Calculated properties

tetragonal ScHfAl [P4/nmm, tetragonal] was studied in DFT-PBEsol, where its elastic constant C33 equals 163.1 GPa, its elastic constant C44 equals 10.54 GPa, its directionally averaged bare plasma frequency equals 2.800 eV, its Drude ħω_p (ab-plane component) equals 2.921 eV, its free-carrier plasma energy in the c direction equals 2.540 eV and its direction-averaged resistivity scaling figure of merit (ρ_0λ) equals 18.33 10⁻¹⁶ Ω m².

NbRuNiAl [I-4m2] (at 8 GPa) was studied in DFT-HSE06, where its theoretical E_gap equals 0.00 eV.

Within DFT-r2SCAN, NaMgHgSb [F-43m] is found to have a formation enthalpy of -0.37 eV/atom.

tetragonal V4GaGe [P4/mmm, tetragonal] (-2% biaxial strain in the (001) plane) was studied in DFT-HSE06, where its density of states within about 0.2 eV of the Fermi energy equals 0.402 states/eV per atom, its strain energy per atom equals 12.47 meV/atom and its average in-plane stress (σ_xx + σ_yy)/2 (tensile > 0) equals -7.404 GPa.

orthorhombic AgSn [Amm2, orthorhombic] was studied in r²SCAN+SOC, where its theoretical E_gap equals 0.00 eV.

trigonal Ca3Be2Cu2As4 [P-3m1, trigonal] was studied in DFT-r2SCAN, where its density ρ equals 4.473 g/cc, its mean distance to the closest neighbouring atom equals 2.512 angstrom, its a-axis lattice constant equals 4.057 angstrom, its lattice parameter c equals 14.72 angstrom and its average nearest-neighbor distance at the 7-coordinate Be site equals 2.601 angstrom.

Within DFT-HSE06, cubic RbYRuH6 [F-43m, cubic] is found to have an average volume per atom of 11.5 Å³ per atom.

Within GFN1-xTB (tight binding), In5P4As [Imm2] is found to have an average volume per atom of 26.9 Å³ per atom.

orthorhombic Ag2PbS3 [Cmc21, orthorhombic] was studied in DFT (LDA), where its average volume per atom equals 24.0 Å³ per atom.

Within rVV10, monoclinic C4O6 [P21/c, monoclinic] (at 2 GPa) (remark: without LO-TO splitting) is found to have a highest Γ-point phonon frequency of 1843 cm^-1.

Within DFT-HSE06, chalcopyrite zinc germanium arsenide (-1% uniaxial strain along [100]) is found to have a lowest zone-center optical phonon frequency (negative if imaginary) of 73.73 cm^-1.

Ba2N2Br [C2/c] was studied in DFT (LDA), where its density of states within about 0.2 eV of the Fermi energy equals 0.482 states/eV per atom.

Within DFT-PBEsol, orthorhombic Ti3Ru [Immm, orthorhombic] is found to have an average volume per atom of 15.2 Å³ per atom.

Within mTASK, tetragonal MgCuAgHfTe4 [I-4, tetragonal] is found to have a CBM effective mass of 0.48 m_e.

InSb (indium antimonide) was studied in DFT-PBEsol, where its average volume per atom equals 34.6 Å³ per atom. In experiments on it, the volume is 33.85 Å³/atom (diffraction).

Within DFT-r2SCAN, orthorhombic ScRuGa [Cmcm, orthorhombic] (remark: doubtful) is found to have a dimensionless electron–phonon coupling λ_el-ph of 0.426 and an electronic mean free path ℓ at 300 K of 14.71 nm.

orthorhombic HfTiNi6 [Cmmm, orthorhombic] was studied in DFT (LDA), where its density of states within about 0.2 eV of the Fermi energy equals 0.715 states/eV per atom.

trigonal In4Al2AsSb5 [P3m1, trigonal] (+1% biaxial strain in the (0001) plane) was studied in PET-OMat-S (machine-learned potential) (remark: without LO-TO splitting), where its highest Γ-point phonon frequency equals 301 cm^-1.

tetragonal LaCu2GeSi [I4mm, tetragonal] was studied in DFT-r2SCAN, where its density of states within about 0.2 eV of the Fermi energy equals 0.277 states/eV per atom.

Within PBEsol+DMFT, TlRhF6 [R-3] is found to have a largest screened d-shell local moment in the paramagnetic phase of 0.046 μ_B and a largest instantaneous d-shell magnetic moment of 0.813 μ_B.

Within DFT-PBEsol, monoclinic RbKTl2Cu4Te4 [C2/m, monoclinic] is found to have a formation enthalpy of -0.32 eV/atom.

Within evGW0@PBEsol, B-vanadium pentoxide (+4.5% shear strain between [001] and [010]) is found to have a theoretical E_g^dir of 3.351 eV. Experiment gives unstrained V2O5 (Pmmn) a smallest direct gap of 2.3 eV (powder, diffuse reflectance).

roquesite (copper indium sulfide) (+3% biaxial strain in the (001) plane) was studied in DFT-HSE06, where its theoretical E_gap equals 1.18 eV. Measurements on unstrained CuInS2 (I-42d) find a band gap of 1.55 eV (bulk).

tetragonal Ti2Pt2GeSi [P-4m2, tetragonal] (+1.2% biaxial strain in the (001) plane) was studied in DFT-PBEsol, where its average volume per atom equals 17.1 Å³ per atom.